Benchmark for Dy3(SeO3)4F (P63mc)

Volume. Calculations give 15.71 Å³/atom with r2SCAN. Measurements give 15.95 Å³/atom (diffraction).